Q: What does PBE give for anatase TiO₂ in I4₁/amd?
A: The volume is 12 Å3/atom.
As measured, TiO2 (I41/amd) has a volume of 12.01 Å³/atom (diffraction).